First-principles data

We ran r2SCAN meta-GGA on Co2Pt8ZnCd in No. 139 (at 15 GPa) and found that its cell length a is 3.839 Å, its c-axis lattice parameter is 22.63 Å, its D_calc is 18.49 g/cm³, its mean nearest-neighbour (NN) spacing is 2.645 Å, its shortest Zn–X distance (X in the first shell) is 2.714 Å and its d_max from Zn to its first coordination shell is 2.715 Å.
When FrKI2 in No. 166 is calculated with r2SCAN meta-GGA, the cell length a is 5.268 Å, the c-axis lattice parameter is 26.43 Å, the D_calc is 4.046 g/cm³, the mean nearest-neighbour (NN) spacing is 3.681 Å, the shortest K–X distance (X in the first shell) is 3.601 Å and the d_max from K to its first coordination shell is 3.601 Å.
When HgZnCdSe3 in No. 9 is calculated with HSE06 hybrid DFT, the cell length a is 7.340 Å, the lattice parameter b is 12.76 Å, the c-axis lattice parameter is 7.331 Å, the D_calc is 6.303 g/cm³, the mean nearest-neighbour (NN) spacing is 2.536 Å and the conventional unit cell angle β is 109.2 °.
When BaHOBr in No. 186 is calculated with r2SCAN meta-GGA, the cell length a is 4.478 Å, the c-axis lattice parameter is 10.96 Å, the D_calc is 4.085 g/cm³ and the mean nearest-neighbour (NN) spacing is 1.926 Å.
We ran r2SCAN meta-GGA on NiAu2Zn in No. 225 and found that its cell length a is 6.165 Å, its D_calc is 14.68 g/cm³ and its mean nearest-neighbour (NN) spacing is 2.670 Å.
When TiIr in No. 65 (+0.75% biaxial strain in the (001) plane) is calculated with r2SCAN meta-GGA, the cell length a is 5.982 Å, the lattice parameter b is 6.894 Å, the c-axis lattice parameter is 2.909 Å, the D_calc is 13.29 g/cm³, the mean nearest-neighbour (NN) spacing is 2.664 Å and the shortest Ir–X distance (X in the first shell) is 2.664 Å.
We ran r2SCAN meta-GGA on Ta3Pd2 in No. 139 (+2% biaxial strain in the (001) plane) and found that its cell length a is 3.350 Å, its c-axis lattice parameter is 15.13 Å, its D_calc is 14.78 g/cm³, its mean nearest-neighbour (NN) spacing is 2.767 Å, its shortest Ta–X distance (X in the first shell) is 2.740 Å and its d_max from Ta to its first coordination shell is 3.350 Å.
We ran r2SCAN meta-GGA on InCl in Cmcm (-0.75% biaxial strain in the (001) plane) and found that its cell length a is 4.264 Å, its lattice parameter b is 12.27 Å, its c-axis lattice parameter is 4.477 Å, its D_calc is 4.260 g/cm³, its mean nearest-neighbour (NN) spacing is 2.812 Å and its shortest Cl–X distance (X in the first shell) is 2.812 Å. Experiment gives unstrained InCl (Cmcm) a density of 4.18 g/cm³ (red form).
We ran r2SCAN meta-GGA on MgSc3Ru2 in No. 123 and found that its cell length a is 3.242 Å, its c-axis lattice parameter is 10.80 Å, its D_calc is 5.287 g/cm³ and its mean nearest-neighbour (NN) spacing is 2.812 Å.
We ran r2SCAN meta-GGA on Na2TlPSe4 in No. 121 (at 2 GPa) and found that its cell length a is 7.299 Å, its c-axis lattice parameter is 7.892 Å, its D_calc is 4.718 g/cm³, its mean nearest-neighbour (NN) spacing is 2.492 Å, its shortest Tl–X distance (X in the first shell) is 3.330 Å and its d_max from Tl to its first coordination shell is 4.148 Å.
When YZn2Ge in P4/mmm (+1.6% biaxial strain in the (001) plane) is calculated with r2SCAN meta-GGA, the cell length a is 4.187 Å, the c-axis lattice parameter is 4.348 Å, the D_calc is 6.368 g/cm³, the mean nearest-neighbour (NN) spacing is 2.960 Å, the shortest Ge–X distance (X in the first shell) is 2.960 Å and the d_max from Ge to its first coordination shell is 3.018 Å.
When BaPd2P4 in No. 139 is calculated with r2SCAN meta-GGA, the cell length a is 6.844 Å, the c-axis lattice parameter is 5.963 Å, the D_calc is 5.636 g/cm³ and the mean nearest-neighbour (NN) spacing is 2.418 Å. As measured, it has a = 6.831, c = 5.936 Å (single crystal, single-crystal X-ray diffraction).